Calculated properties

DFT-PBE predicts that a neutral aluminum vacancy (V(Al)) in rhombohedral ScAlN2 (R-3m) (28-atom supercell, elemental reference states) has a ΔE_f of 7.54 eV.
DFT-PBE predicts that trigonal Ba3SrMn4O12 (P-3m1) (remark: not the ground state) has a total magnetic moment per atom of 0.60 μ_B/atom.
PBE0@PBE predicts that an isolated sheet of tetragonal CdPbO2 (P4mm) (number of layers: 2) (remark: doubtful) has a conduction band minimum below the vacuum level of 2.12 eV.
PET-OMat-S (machine-learned potential) gives monoclinic Y2Sc3AlN6 (C2/m) a ΔH_f of -1.66 eV per atom.
MACE-MPA-0 (machine-learned potential) predicts that rhombohedral AgCuAl2 (R3m) has an atomic volume of 15.5 Å³/atom.
optB88-vdW gives an isolated sheet of monoclinic TiSnS4 (C2/m) (1-layer) a mean density of states in a window of roughly ±0.2 eV centred on E_F of 0.172 states/eV per atom.
SevenNet-l3i5 (machine-learned potential) gives a neutral oxygen vacancy (V(O)) (4-fold site) in trigonal CsSbP2O8 (P-3) (36-atom supercell, elemental reference states) a ΔE_f of 3.59 eV.
BLYP gives the (100) surface of BaCoFeAs2 (I-4m2) (5.8 Å film) (remark: doubtful) a workfunction of 2.70 eV.
DFT-PBEsol gives MgCdZnS3 (P3m1) a computed maximum bandgap in the neighbourhood of the Fermi energy of 0.716 eV and a computed energy gap between occupied and unoccupied states of 0.716 eV.
DFT-PBEsol predicts that the (100) surface of HfNiSi2 (Pmn21) (5.7 Å film) has a workfunction of 4.31 eV.
DFT-PBEsol gives a neutral Ga vacancy in spinel CdGa2O4 (Fd-3m) (28-atom cell) a computed maximum bandgap in the neighbourhood of the Fermi energy of 1.071 eV and a computed energy gap between occupied and unoccupied states of 0.000 eV. When undoped CdGa2O4 (Fd-3m) is measured, the band gap is 3.5 eV (powder, diffuse reflectance).
DFT-PBEsol predicts that trigonal Mn2SSe (P3m1) (remark: not the ground state; doubtful) has a ΔH_f of -0.29 eV per atom.
DFT-r2SCAN predicts that rhombohedral In5P2AsSb2(11-20) surface (R3m) (4.4 Å thick layer) has a surface formation energy of 0.40 J m-2.
DFT-PBE predicts that tetragonal KNaNb2O6 (P4/mmm) (remark: doubtful: it includes the strain energy of another functional's geometry) has an alloy formation enthalpy from the P4/mbm parent compounds NaNbO3 and KNbO3 of 6.229 meV/atom.
DFT-PBEsol gives orthorhombic SnGeSi (Ima2) a unit-cell parameter a of 4.113 Å, a unit-cell edge length b of 5.893 Å, a c-axis length of 12.50 Å, a mass density of 4.811 g cm⁻³, a mean nearest-neighbor separation of 2.472 Å and a smallest separation between two non-hydrogen atoms of 2.412 Å.
DFT-r2SCAN gives substitutional antimony on the silicon site (Sb(Si)) in tetragonal WGeSi (I4mm) (on 1 of 9 sublattice sites) a mean density of states in a window of roughly ±0.4 eV centred on E_F of 0.186 states/eV per atom.